Calculated properties

Within N12, InRh3CaGe in P-6m2 is found to have a mean atomic volume of 18.3 Å^3/atom.
Rh4TiAl3 in P4/mmm was studied in PBEsol, where its formation enthalpy equals -1.04 eV per atom.
RuFeCaGe2 in I-4m2 was studied in PBEsol+DMFT, where its maximum dynamically screened moment of a d shell in the paramagnetic state equals 1.810 μ_B, its highest instantaneous on-site magnetic moment of the d electrons equals 2.310 μ_B and its ratio of the quasiparticle effective mass to the band mass equals 3.570.
PtCo4Sc5 in P4/mmm was studied in PBEsol, where its mean atomic volume equals 15.1 Å^3/atom.
Within BEEF-vdW, AuLa2 in Immm is found to have a mean atomic volume of 33.6 Å^3/atom.
HgRb2SiSe4 in I-42m was studied in r²SCAN+SOC, where its formation enthalpy equals -0.91 eV per atom.
Within PBEsol, La2BaS4 in Fd-3m is found to have a mean atomic volume of 32.5 Å^3/atom.
Within HSE06, TiHfTe6 in Pm is found to have a computed electronic band gap of 0.00 eV.
AlCo2Pt in I-4m2 was studied in AM05, where its mean atomic volume equals 12.2 Å^3/atom.
Cd3ZnS3Te in P3m1 (+3% biaxial strain in the (0001) plane) was studied in r²SCAN+D4, where its mean atomic volume equals 26.7 Å^3/atom.
Within r2SCAN, Au2ZnSiTe4 in I-42m (remark: without LO-TO splitting) is found to have a maximum zone-center phonon frequency (no LO-TO splitting) of 327 cm^-1.
ZnMg3O4 in P-43m (at 16 GPa) was studied in PET-OMAD-S (machine-learned potential), where its mean κ_lat (T = 300 K) equals 31.46 W m⁻¹ K⁻¹ and its average κ_L at 300 K (isotopically pure) equals 33.67 W m⁻¹ K⁻¹.
Within HSE06, stannite HgCu2SiTe4 (+1% biaxial strain in the (110) plane) is found to have a mean atomic volume of 28.6 Å^3/atom.
Within PET-OMat-S (machine-learned potential), InBi2Te in P-1 is found to have an isotropic shear modulus μ (Hill approximation) of 9.43 GPa, a VRH-averaged elastic modulus E of 22.64 GPa, an ω_max(Γ) of the simulation cell of 141.1 cm^-1, a Voigt-Reuss-Hill Poisson ratio ν_VRH of 0.201, a longitudinal wave velocity of the polycrystalline aggregate of 1.792 km s⁻¹ and a polycrystalline transverse sound velocity of 1.097 km s⁻¹.
Within LDA, Fe7Co in Im-3m is found to have a mean atomic volume of 10.5 Å^3/atom.
Within PET-OMat-S+D3(BJ) (machine-learned potential), marcasite-type RuAs2 is found to have a mean atomic volume of 16.6 Å^3/atom. When it is measured, the volume is 16.61 Å³/atom (diffraction).
Within PBEsol, RuW2TiN4 in P-3m1 is found to have a lowest q = 0 optical phonon frequency ν_opt (minus sign if imaginary) of 46.20 cm^-1.
Ga3BN2P2 in Pm was studied in N12, where its mean atomic volume equals 13.3 Å^3/atom.
Within AM05, BiInSr2O6 in C2/m is found to have an effective mass of electrons of 0.43 m0.
Within PBEsol, Ga3In3As4Sb2 in P3m1 is found to have an isotropic shear modulus μ (Hill approximation) of 28.23 GPa, a VRH-averaged elastic modulus E of 72.23 GPa, a C11 of 95.60 GPa, a C12 of 35.30 GPa, a C13 of 29.98 GPa and a C33 of 110.1 GPa.
Zn4S2SeTe in Pm was studied in PBEsol+D3(BJ), where its computed electronic band gap equals 1.23 eV.
Al3Ga2P3As2 in R3m (+1% biaxial strain in the (0001) plane) was studied in PBEsol, where its strain-induced change in total energy equals 2.314 meV per atom and its half-trace of the in-plane stress tensor (compression negative) equals 1.717 GPa.
Ca2SrBaSb2O in I4mm (-1.2% biaxial strain in the (001) plane) was studied in r2SCAN (remark: without LO-TO splitting), where its maximum zone-center phonon frequency (no LO-TO splitting) equals 305 cm^-1.
Within PBEsol, epsilon1-Cu3Ge in Pmmn (+3% biaxial strain in the (010) plane) is found to have a computed electronic band gap of 0.00 eV.